With DFT (PBEsol), we obtain for WMoO4 (P-6m2) an electron effective mass of 0.62 mₑ.
Calculations on ScNaF$_{4}$ (R-3m, No. 166) with DFT (PBEsol) yield a volume of 12.1 Å³ per atom. In the lab, ScNaF4 (P31) shows a volume of 12.50 Å³/atom (293 K, diffraction).
Calculations on NiCuAl$_{6}$ (P-6m2, No. 187) with PET-OMat-S (machine-learned potential) yield a formation energy of -0.13 eV/atom.
Calculations on Cu3Au-type Pt$_{3}$Cd with PET-OMAD-S (machine-learned potential) yield a bulk modulus K of 196 GPa.
Calculations on Pb2CGe (Cm) with PET-MAD-S 1.6 (machine-learned potential) (remark: without LO-TO splitting) yield a highest phonon wavenumber at q = 0 (without LO–TO splitting) of 492 cm⁻¹.
With PBE+D3(BJ), we obtain for Ga$_{2}$S$_{2}$Se (P-3m1, No. 164) (keeping the Sc$_{2}$S$_{2}$Se lattice) a density of states within about 0.2 eV of the Fermi energy of 0.475 states/eV per atom.
Calculations on InGaPSb (R3m, No. 160) with DFT (PBEsol) yield a volume of 26.9 Å³ per atom.
Calculations on MgInAlO4 (Imma) (+1% uniaxial strain along [001]) with BLYP yield a volume of 12.1 Å³ per atom.
With DFT (PBE), we obtain for CaMg2As2 (P-3m1) (+1.6% biaxial strain in the (0001) plane) a volume of 24.3 Å³ per atom. In experiments on unstrained CaMg2As2 (P-3m1), the volume is 23.26 Å³/atom (diffraction).
With PBE+U, we obtain for AgCrMo$_{3}$O$_{8}$ (Cm, No. 8) a formation energy of -1.78 eV/atom.
Calculations on half-Heusler lithium zinc arsenide with CHGNet 0.3.0 (machine-learned potential) yield a frequency of the lowest Γ-point optical mode (negative values denote imaginary frequencies) of 52.87 cm⁻¹.
With PET-OMat-S (machine-learned potential), we obtain for W$_{2}$ReO$_{9}$ (P4/mmm, No. 123) a bulk modulus K of 223 GPa.
With DFT (LDA), we obtain for TaCuAl10 (R-3) a theoretical energy band gap of 0.00 eV.
With DFT (PBE), we obtain for hafnium nitride (P6$_{3}$/mmc, No. 194) an a-axis lattice constant of 3.149 Å, a unit cell dimension c of 5.652 Å, a D$_{calc}$ of 13.17 g/cc and a mean nearest-neighbor separation of 2.303 Å. As measured, HfN (cubic, Fm-3m) has a density of 13.9 g/cm³.
With GW (G₀W₀@PBE), we obtain for cubic SrHfO3 (Pm-3m) a theoretical minimum direct band gap of 5.756 eV. In the lab, SrHfO3 (Pnma) shows a band gap of 6.1 eV (film, spectroscopic ellipsometry).
Calculations on Na$_{3}$AlP$_{2}$ (C2/c, No. 15) ((001) biaxial strain, ε = -3%) with GLLB-SC yield an electron effective mass of 0.56 mₑ.